First-principles data

crystal, symmetry, case, functional, remark, result, lab value
monoclinic SnY₂Se₄, C2/m, -, MACE-MPA-0 (machine-learned potential), -, K_0 42 GPa, -
monoclinic Al₃Ga₅Sb₇As, Pm, -, PET-OMAD-S (machine-learned potential), -, K_0 51 GPa, -
MoIr2CuAl4, P4mm, -, MS-PBEl, -, magnetization M 0.09 μB/atom, -
monoclinic PbSi₃C₃Sn, Pm, under biaxial strain of -2% in the (001) plane, PBEsol, -, lowest ω_opt(Γ) (< 0 if imaginary) 67.29 cm-1, -
Sr2Ir3Ag, R-3m, -, PBEsol, -, electronic density of states near the Fermi level (within about 0.2 eV) 1.018 states/eV per atom; VRH shear modulus G 45.15 GPa; isotropic Young's modulus in the Voigt–Reuss–Hill (VRH) scheme 121.7 GPa; stiffness matrix element C11 211.8 GPa; stiffness matrix element C12 143.8 GPa; stiffness matrix element C13 78.58 GPa, -
tetragonal AgCuTi₄Zr₂N₂, I4/mmm, -, r2SCAN, -, average volume per atom 15.0 Å³/atom, -
ZrMo2O8, C2/c, "+2% uniaxial strain along [100], other dimensions held", r2SCAN, -, nearest-neighbor distance averaged over all atoms 1.832 Å; min. Mo–1NN distance 1.681 Å; distance from molybdenum to the furthest atom in its first coordination sphere 2.065 Å, -
Y2RuNi3, R-3m, -, rVV10, -, E_form -0.40 eV/atom, -
monoclinic SnGe₂SeTeS, Cm, -, HSE06, doubtful: it relaxed to a cell whose proportions differ from the given one's by over 8%, "E_mix (ref. SnGe₂SeTe₂ and SnGe₂SeS₂, both P3m1) 14.42 meV/atom", -
orthorhombic AlAgO₂, -, -, PBEsol, -, calculated band gap 0.76 eV, band gap 2.95 eV (powder)
trigonal Cu₂NaKSe₂, P3̄m1, -, r2SCAN+D3(BJ), -, average volume per atom 21.2 Å³/atom, -
NaPbSb, P63mc, -, PET-MAD-S 1.6+D3(BJ) (machine-learned potential), -, K_0 25 GPa, -
Rh2NiSb, I4/mmm, -, SevenNet-l3i5 (machine-learned potential), -, E_form -0.26 eV/atom, -
trigonal GeSn₂, P3m1, +4.5% [0001] uniaxial strain, r2SCAN, -, unit-cell parameter a 4.406 Å; c lattice constant 22.82 Å; crystal density 5.368 g cm⁻³; nearest-neighbor distance averaged over all atoms 2.717 Å; min. Sn–1NN distance 2.708 Å; distance from tin to the furthest atom in its first coordination sphere 2.916 Å, -
CuSiP2, P-4m2, -, PBEsol, -, "stiffness matrix element C13 85.50 GPa; stiffness matrix element C33 175.6 GPa; stiffness matrix element C44 61.77 GPa; polarization-averaged intraband plasma energy 3.839 eV; in-plane Drude plasma frequency 4.302 eV; ħω_p,c 2.682 eV", -
orthorhombic ordered Mg₀.₇₅Zn₀.₂₅Se, Amm2, -, r2SCAN, -, distance from selenium to the furthest atom in its first coordination sphere 2.617 Å, -